Within PBEsol, O3-type sodium cobalt oxide (remark: without LO-TO splitting) is found to have a maximum zone-center phonon frequency (no LO-TO splitting) of 577 cm⁻¹. As measured, it has a highest zone-centre phonon of 586 cm⁻¹ (powder, Raman scattering). cubic intermetallic AuGa₂ (Fm3̄m) (at p = 5 GPa) was studied in MACE-MPA-0 (machine-learned potential) (remark: without LO-TO splitting), where its maximum zone-center phonon frequency (no LO-TO splitting) equals 153 cm⁻¹. TiTaGe2 (Pmmm) was studied in PBEsol (remark: without LO-TO splitting), where its maximum zone-center phonon frequency (no LO-TO splitting) equals 226 cm⁻¹. Within PBEsol, fluorite-type strontium fluoride (biaxially strained by -1.5% in the (110) plane) (remark: without LO-TO splitting) is found to have a maximum zone-center phonon frequency (no LO-TO splitting) of 300 cm⁻¹. In experiments on unstrained SrF2 (fluorite, Fm-3m), the highest zone-centre phonon is 383 cm⁻¹ (300 K). Within PET-MAD-S 1.6 (machine-learned potential), Nb4Al2CN (P-3m1) (remark: without LO-TO splitting) is found to have a maximum zone-center phonon frequency (no LO-TO splitting) of 628 cm⁻¹. Within PBEsol, α-hafnium (+2.25% [11̄00]/[112̄0] shear strain) (remark: without LO-TO splitting) is found to have a maximum zone-center phonon frequency (no LO-TO splitting) of 105 cm⁻¹. Within PBEsol, YAl2 (Fd-3m) (remark: without LO-TO splitting) is found to have a maximum zone-center phonon frequency (no LO-TO splitting) of 398 cm⁻¹. 2H-zinc sulfide (uniaxial [0001] strain of +1%, laterally clamped) was studied in PBEsol (remark: without LO-TO splitting), where its maximum zone-center phonon frequency (no LO-TO splitting) equals 332 cm⁻¹. In experiments on unstrained ZnS (F-43m), the highest zone-centre phonon is 278 cm⁻¹ (at 16 K, by Raman scattering). Within PBE, D022 vanadium trialuminide (remark: without LO-TO splitting) is found to have a maximum zone-center phonon frequency (no LO-TO splitting) of 378 cm⁻¹. Within PBEsol, trigonal Hg₂STe (P3m1) (remark: without LO-TO splitting) is found to have a maximum zone-center phonon frequency (no LO-TO splitting) of 237 cm⁻¹. Within PBEsol, tetragonal intermetallic TiTaIr₂ (P4/mmm) (remark: without LO-TO splitting) is found to have a maximum zone-center phonon frequency (no LO-TO splitting) of 287 cm⁻¹. Within LDA, hcp silver (P6₃/mmc) (remark: without LO-TO splitting) is found to have a maximum zone-center phonon frequency (no LO-TO splitting) of 204 cm⁻¹. VTiSi4 (F222) was studied in r2SCAN (remark: without LO-TO splitting), where its maximum zone-center phonon frequency (no LO-TO splitting) equals 471 cm⁻¹. cassiterite (tin dioxide) (biaxially strained by -3% in the (001) plane) was studied in PBEsol (remark: without LO-TO splitting), where its maximum zone-center phonon frequency (no LO-TO splitting) equals 784 cm⁻¹. When unstrained SnO2 (P42/mnm) is measured, the highest zone-centre phonon is 781 cm⁻¹ (Raman). Within PBEsol, trigonal C₂Hf₂NTa (P3̄m1) (remark: without LO-TO splitting) is found to have a maximum zone-center phonon frequency (no LO-TO splitting) of 657 cm⁻¹. tetragonal HfOSi (P4/nmm) was studied in PBEsol (remark: without LO-TO splitting), where its maximum zone-center phonon frequency (no LO-TO splitting) equals 526 cm⁻¹.